At the PET-OMAD-S (machine-learned potential) level, Sn2SSe in R-3m (-3% biaxial strain in the (10-10) plane) shows a ΔE vs. the undeformed cell of 8.698 meV/atom and a half-trace of the in-plane stress tensor (compression negative) of -1.855 GPa. At the SCAN level, MgO<sub>2</sub>Sn in Imma, orthorhombic shows an electron effective mass of 0.31 mₑ. According to PBEsol, VNbO4 in P21 has a mean bond length between the V site and its 6 nearest neighbours of 2.035 Å. At the rigid-ion Morse (force field) level, Al<sub>2</sub>BaO<sub>6</sub>Zr in P2<sub>1</sub>/m, monoclinic shows a volume of 13 Å^3/atom. At the LDA level, AlCNi<sub>3</sub> in Pm-3m, cubic (-0.75% biaxial strain parallel to (001)) shows a volume of 10 Å^3/atom. At the PBEsol level, cotunnite-type SrH2 in Pnma shows a static dielectric constant κ of 10. According to LAK, GeSi in P6<sub>3</sub>/mmc, hexagonal (uniaxially strained by +2.4% along [11-20], zero transverse strain) has a calculated smallest valence-to-conduction band gap at the same k-point of 1.051 eV. According to PBE, C40 MoSi<sub>2</sub> (+3.6% biaxial strain parallel to (0001)) (remark: without LO-TO splitting) has a top zone-centre optical mode of 405 cm^-1. When unstrained MoSi2 (I4/mmm) is measured, the highest zone-centre phonon is 440 cm⁻¹ (Raman scattering).